Calculated properties

brookite (titanium(IV) oxide) (+5.4% shear strain between [010] and [001]) was studied in GFN1-xTB (tight binding), where its theoretical lowest direct bandgap equals 2.130 eV. Measurements on unstrained TiO2 (brookite, Pbca) find a band gap of 3.2 eV.

Within GGA-PBE, InGaP2 (Cm) is found to have a theoretical lowest direct bandgap of 0.843 eV. In experiments on InGaP2 (alloy, F-43m), the band gap is 1.9 eV (295 K).

wurtzite aluminium antimonide (P6_3mc) was studied in GGA-PBE, where its theoretical lowest direct bandgap equals 0.942 eV. When AlSb (F-43m) is measured, the smallest direct gap is 2.22 eV (300 K, optical).

GaCa6N5 (P6_3/mcm) (on the lattice of Sr6GaN5) was studied in HSE06 hybrid DFT, where its theoretical lowest direct bandgap equals 1.773 eV.

HgZnMg2STe3 (Pmm2) was studied in HSE06@PBE, where its theoretical lowest direct bandgap equals 1.411 eV.

Within revPBE, MgZn2O3 (P3m1) (P3m1 order with 33% unlike pairs) is found to have a theoretical lowest direct bandgap of 1.292 eV. In the lab, MgZn2O3 (alloy, P63mc) shows a band gap of 3.99 eV (film, optical transmission).

Within GGA-PBEsol, GeSi2N4 (R3m) (+3.6% biaxial strain in the (11-20) plane) is found to have a theoretical lowest direct bandgap of 2.152 eV.

Within DFT-LDA, MoWS4 (P-6m2) (+2% biaxial strain in the (0001) plane) is found to have a theoretical lowest direct bandgap of 1.385 eV. Experiment gives unstrained Mo0.5W0.5S2 (alloy, P63/mmc) a smallest direct gap of 1.86 eV (300 K, A exciton transition energy, exciton binding not added).

Within GLLB-SC, Cu4ICl3 (P-43m) (-3% biaxial strain in the (111) plane) is found to have a theoretical lowest direct bandgap of 2.248 eV.

KBiZr2O6 (Amm2) was studied in B3LYP, where its theoretical lowest direct bandgap equals 5.575 eV.

ZnMgO2 (Pmmn) (+2.4% uniaxial strain along [001]) was studied in r2SCAN+rVV10, where its theoretical lowest direct bandgap equals 2.824 eV. As measured, ZnMgO2 (alloy, P63mc) has a band gap of 4.5 eV (film).

Within GGA-PBE, AlBiScLaO6 (R3) (-1.2% uniaxial strain along [1-100]) is found to have a theoretical lowest direct bandgap of 2.659 eV.

A two-dimensional crystal of SnSSe (-1.5% uniaxial strain in its plane, at right angles to a shortest lattice vector) was studied in PW91, where its theoretical lowest direct bandgap equals 1.350 eV.

Within HSE06@PBE, H4NF (P63mc) is found to have a theoretical lowest direct bandgap of 8.233 eV.

BiInSeTe2 (R3m) was studied in HSE06 hybrid DFT, where its theoretical lowest direct bandgap equals 0.775 eV.

Within WC, HfGeZr2O8 (P1) (+1.5% uniaxial strain along [100], other dimensions held) is found to have a theoretical lowest direct bandgap of 3.758 eV.